First-principles data

crystal; space group; case; theory; remark; result; measured
Au-In-Sn compound Au2InSn; R3m; -; PET-OMat-S (machine-learned potential); doubtful: it relaxed to a cell whose proportions differ from the given one's by over 8%; volume 24 Å³/atom; -
strontium zirconium selenide (SrZrSe3); Pnma; +1% uniaxial strain along [001]; r²SCAN; -; "longest distance from Sr to its first shell of neighbours 3.508 Å; mean transverse strain -0.342 %"; -
2H-WTe2; -; at 3 GPa; r2SCAN+rVV10; -; "onset of strong absorption (10 per μm) 1.500 eV; reflectance at 589 nm 43.21 %; refractive index at 589 nm 4.530; extinction coefficient at 589 nm 1.151; refractive index at 193 nm 1.475; extinction coefficient at 193 nm 2.372"; -
La-Ni-Ga compound La2NiGa10; I4/mmm; +3% biaxial strain in the (100) plane, other dimensions held; r²SCAN; -; "density of states within about 0.4 eV of the Fermi level 0.260 states/eV per atom; mean in-plane stress, positive in tension 4.536 GPa"; -
CsAlAsH; P3m1; +0.8% biaxial strain in the (0001) plane; GGA-PBEsol; -; "hole mass (harmonic mean over directions) 1.478 m_e; energy relative to the unstrained cell 0.843 meV/atom; mean in-plane stress, positive in tension 0.694 GPa"; -
lanthanum copper zinc germanide (LaCuZnGe2); I-4m2; -; GGA-PBEsol; -; volume 18 Å³/atom; -
potassium nickel oxide (K4NiO4); C2/m; spins ferromagnetic; HSE; -; theoretical band gap 1.4 eV; -
Fe-Co-Pd-Ni compound Fe4CoPd2Ni; I4/mmm; -1.2% biaxial strain in the (001) plane; GGA-PBEsol; -; strain normal to the (001) plane 1.393 %; -
BeCd5S2Te4; P3m1; -; PET-OMat-S (machine-learned potential); -; lowest optical phonon at the zone centre (negative if imaginary) 16.66 cm⁻¹; -
uranium copper silicide (UCu2Si2); P4/nmm; -; GGA-PBEsol; -; "density of states within about 0.2 eV of the Fermi level 1.527 states/eV per atom; spin polarisation near the Fermi level 79.04 %; largest spin moment on one atom 1.963 μB"; UCu2Si2 (I4/mmm): ordered moment = 2 μB (for U, neutron powder diffraction)
CO2; Pbcn; -1.5% biaxial strain in the (100) plane; r2SCAN+D3(BJ); -; "hole mass (harmonic mean over directions) 2.987 m_e; energy relative to the unstrained cell 0.409 meV/atom; mean in-plane stress, positive in tension -0.321 GPa"; -
Fe2TeSeS2; Pm; +3% biaxial strain in the (100) plane; r²SCAN; -; "lattice constant a 4.752 Å; lattice constant b 3.671 Å; lattice constant c 5.910 Å; density 6.183 g/cm³; mean distance to the nearest neighbour 2.348 Å; shortest distance from Se to its first shell of neighbours 2.405 Å"; -
barium magnesium manganese oxide (Ba2MgMnO6); Fm-3m; -; HSE; -; largest spin moment on one atom 2.966 μB; -
hafnium vanadium carbide (HfV2C2); R-3m; -; PBEsol+DMFT; -; "largest lasting moment of a d shell in the paramagnet 0.120 μB; largest instantaneous moment of a d shell 1.750 μB; mass enhancement of the quasiparticles 1.187"; -
Ta-Ti-Co compound TaTiCo2; P4/mmm; -4.5% uniaxial strain along [001]; r²SCAN; -; theoretical band gap 0.0 eV; -
CuAgC4N6; Amm2; -1% biaxial strain in the (001) plane; r²SCAN; -; electron effective mass 0.42 m_e; -
Mg-Pt-Al compound Mg3Pt4Al; I4/mmm; -; r²SCAN; -; density of states within about 0.2 eV of the Fermi level 0.194 states/eV per atom; -
Ti-Nb-Ru-Al compound TiNb2Ru4Al; R-3m; -; GGA-PBEsol; -; formation energy -0.6 eV/atom; -
ZnSc4As4S; R3m; -1.5% uniaxial strain along [11-20]; HSE; -; theoretical smallest direct gap 1.885 eV; -
iron manganese boride (Fe2MnB2); P4/mbm; -; SevenNet-0 (machine-learned potential); doubtful: it relaxed to a cell whose proportions differ from the given one's by over 8%; "elastic constant C44 130.0 GPa; Poisson's ratio (Hill average) 0.309; longitudinal speed of sound in a polycrystal 7.233 km/s; transverse speed of sound in a polycrystal 3.801 km/s; elastic Debye temperature 618.1 K"; -
Pb4GeS2Se3; R3m; -; GGA-PBEsol; -; volume 26 Å³/atom; -
zinc molybdenum nitride (ZnMoN2); P-3m1; -; HISS; -; density of states within about 0.4 eV of the Fermi level 0.242 states/eV per atom; -
P4SeO7; P-1; at 2 GPa; r2SCAN+D3(BJ); -; volume 14 Å³/atom; -
Ca2LaRuO6; P-1; -; LDA; -; magnetic moment 0.3 μB/atom; -